[MACE-MPA-0 (machine-learned potential)] Hf3Fe2Ni (P4/mmm, No. 123), +2% [100] uniaxial strain: volume = 15.8 Å3/atom
[M06-SX] ordered Ga0.25Al0.75As0.5P0.25Sb0.25 (Pm, No. 6): volume = 23.4 Å3/atom
[MACE-MPA-0 (machine-learned potential)] Al6Si5 (R-3c), -2.4% biaxial strain in the (0001) plane, other dimensions held: minimum optical phonon frequency ω_min at the Γ point (imaginary modes negative) = 61.49 cm⁻¹
[hybrid DFT (HSE06)] ScTi2Fe3 (P4/mmm, No. 123): density of electronic states g(E) within roughly 0.4 eV on either side of the Fermi level = 0.289 states/eV per atom
[DFT (r2SCAN)] CoAg5 (P4/mmm): formation enthalpy = 0.17 eV/atom
[r2SCAN+SOC] Cu4ZnGe2 (P4/mmm, No. 123): density of electronic states g(E) within roughly 0.2 eV on either side of the Fermi level = 0.248 states/eV per atom
[DFT (PBEsol)] ordered Mg0.75Cd0.25S (R-3m, No. 166) (remark: without LO-TO splitting): maximum zone-center phonon frequency (no LO-TO splitting) = 374 cm⁻¹
[HSE03] ordered NbAs0.25P0.75 (Cm, No. 8): density of electronic states g(E) within roughly 0.4 eV on either side of the Fermi level = 0.176 states/eV per atom
[r2SCAN+D3(BJ)] BeZn3O4 (I-42m, No. 121): minimum optical phonon frequency ω_min at the Γ point (imaginary modes negative) = 143.8 cm⁻¹, ε∞ (isotropic average) = 3.880, orientationally averaged refractive index in the long-wavelength limit = 1.970, birefringence Δn (ne − no) = -0.001
[DFT (r2SCAN)] ordered SnSb1.5As1.5 (Fmm2, No. 42) (remark: doubtful: the cell and its end members may not have kept one structure): energy of mixing ΔE_mix (reference states: SnSb3 and SnAs3, both in space group Pmm2) = -15.32 meV atom⁻¹
[AM05] YZnGa3 (I4mm): volume = 18.2 Å3/atom
[RPA@r2SCAN] half-Heusler TaIrSn: formation enthalpy = -0.59 eV/atom
[PET-OMAD-S (machine-learned potential)] ordered Ti3In0.5Ga0.5N (Fm-3m, No. 225): Voigt–Reuss–Hill shear modulus = 46.83 GPa, Young's modulus (Voigt–Reuss–Hill average) = 127.3 GPa, highest Γ-point phonon frequency of the simulation cell = 642.9 cm⁻¹, Poisson's ratio from the Hill-averaged bulk and shear moduli = 0.359, polycrystalline P-wave velocity = 5.963 km/s, S-wave velocity of the polycrystalline material = 2.797 km/s
[PET-OMat-S (machine-learned potential)] ordered Si0.25Ge0.75O2 (P1, No. 1): highest Γ-point phonon frequency of the simulation cell = 1018 cm⁻¹, energy of mixing ΔE_mix (reference states: GeO2 and SiO2, both in space group Ama2) = 8.053 meV atom⁻¹
[PET-OMAD-S (machine-learned potential)] NiTi (P21/m), -2% uniaxial strain along [100]: E_strain = 1.910 meV atom⁻¹, stress along the uniaxial loading direction (positive for tension) = -2.157 GPa
[TASK] HgHf2Ti (P4/mmm, No. 123): density of electronic states g(E) within roughly 0.2 eV on either side of the Fermi level = 0.949 states/eV per atom, mean carrier speed at the Fermi energy = 2.804 10⁵ m/s
[DFT (r2SCAN)] ordered Ba0.5Ca0.5AgSn (Imm2, No. 44), -2.25% (100) biaxial strain: density of electronic states g(E) within roughly 0.2 eV on either side of the Fermi level = 0.267 states/eV per atom, E_strain = 7.129 meV atom⁻¹, mean in-plane normal stress in the tension-positive convention = -1.873 GPa
[DFT (PBEsol)] rock salt SrO (Fm-3m, No. 225), -0.8% [111] uniaxial strain: static relative permittivity = 19.0 [experiment: unstrained SrO (Fm-3m): static permittivity = 13.3 (273 K, dielectric measurement at 2 MHz)]
[DFT (r2SCAN)] Sr2AuP (R3m, No. 160): volume = 31.9 Å3/atom
[optB88-vdW] AgGaSe2 (Pmn2_1, No. 31) (remark: doubtful: it includes the strain energy of another functional's geometry): relative total energy (I-42d phase taken as zero) = 72.74 meV atom⁻¹
[DFT (PBEsol)] Y2CuGa3 (Cm, No. 8): formation enthalpy = -0.65 eV/atom
[DFT (PBEsol)] KSePS (Cc): bulk modulus K = 12 GPa
[DFT (r2SCAN)] Bi4O7 (P-1, No. 2), -1% (001) biaxial strain: unit-cell edge length a = 6.700 Å, b = 6.940 Å, c lattice constant = 7.850 Å, crystal density = 9.277 g/cm^3, avg. NN distance rNN = 2.132 Å, shortest bond length from O to its first coordination sphere = 2.055 Å [experiment: Bi4O7 (P-1): a = 6.725, b = 6.995, c = 7.796 Å (295 K, synchrotron and neutron powder diffraction, on the paper's own axes)]
[DFT (r2SCAN)] BaPBiO6 (P312, No. 149), fixed BaVBiO6 cell (remark: without LO-TO splitting): maximum zone-center phonon frequency (no LO-TO splitting) = 686 cm⁻¹